cubic CaSO$_{4}$ in F$\bar{4}$3m, No. 216 (at 2 GPa) was studied in PBEsol, where its average volume per atom equals 24 Å³/atom. In experiments on CaSO4 (Cmcm) at ambient pressure, the volume is 12.72 Å³/atom (diffraction).
Within PBEsol, rock-salt YSb in Fm$\bar{3}$m, No. 225 (at 3 GPa) is found to have a calculated band-gap energy of 0.0 eV.
Within PBE, trigonal TiSiC$_{2}$ in P3m1, No. 156 (-2% (0001) biaxial strain) is found to have a ΔE vs. the undeformed cell of 9.711 meV atom⁻¹ and a mean in-plane stress σ$_{∥}$ (positive = tensile) of -6.744 GPa.
tetragonal ordered Ge$_{0.75}$Si$_{0.25}$ in P$\bar{4}$m2, No. 115 (under uniaxial strain of +1% in the [001] direction) was studied in PBE (remark: without LO-TO splitting), where its top zone-centre optical mode equals 381 cm-1.
monoclinic Hf$_{4}$Ti$_{3}$N$_{7}$ in C2/m, No. 12 (under uniaxial strain of -2% in the [010] direction) was studied in LDA, where its density of states within about 0.4 eV of the Fermi energy equals 0.358 states/eV per atom.
SnSi5Ge6 in C2 was studied in PBEsol, where its average volume per atom equals 22 Å³/atom.
Within CHGNet 0.3.0 (machine-learned potential), trigonal CdZn$_{2}$S$_{3}$ in P3m1, No. 156 (under uniaxial strain of -1.5% in the [11$\bar{2}$0] direction) is found to have a ΔE vs. the undeformed cell of 0.706 meV atom⁻¹ and an applied uniaxial stress (σ > 0 for tension) of -0.733 GPa.
Within r²SCAN, cubic Na$_{3}$NbS$_{4}$ in I$\bar{4}$3m, No. 217 is found to have a directionally averaged hole effective mass (harmonic mean) of 0.863 mₑ.
Within PET-MAD-S 1.6 (machine-learned potential), monoclinic ordered GeS$_{0.375}$Se$_{0.625}$ in C2/m, No. 12 is found to have an average volume per atom of 21 Å³/atom.
monoclinic ordered W$_{0.5}$Mo$_{0.5}$Te$_{2}$ in P2$_{1}$/m, No. 11 (+1.2% (001) biaxial strain) was studied in optB88-vdW, where its density of states within about 0.4 eV of the Fermi energy equals 0.334 states/eV per atom.
tetragonal SrVO$_{2}$Se in P4/mmm, No. 123 (at the lattice parameters of SrNbO$_{2}$Se) was studied in revPBE (remark: doubtful), where its magnetic moment per atom equals 0.2 μB/atom.
Y3Sc2GaN6 in P3m1 (-0.8% biaxial strain in the (11-20) plane) was studied in PBEsol, where its average volume per atom equals 12 Å³/atom.
Within r²SCAN, Na4SeSO8 in F222 (-1.2% uniaxial strain along [100]) is found to have a conduction-band effective mass of 0.64 mₑ.
tetragonal InGa$_{2}$Bi$_{3}$ in I$\bar{4}$m2, No. 119 (+1% (001) biaxial strain) was studied in PET-OMAD-S (machine-learned potential), where its ΔE vs. the undeformed cell equals 0.892 meV atom⁻¹ and its mean in-plane stress σ$_{∥}$ (positive = tensile) equals 0.423 GPa.
PdNi3Ge4 in Pm (at 15 GPa) was studied in r²SCAN, where its Fermi-level density of states equals 0.227 states/eV per atom.
orthorhombic ordered Ta$_{0.5}$Nb$_{0.5}$MoP$_{2}$ in Amm2, No. 38 (+3% (001) biaxial strain) was studied in PBE, where its average volume per atom equals 16 Å³/atom.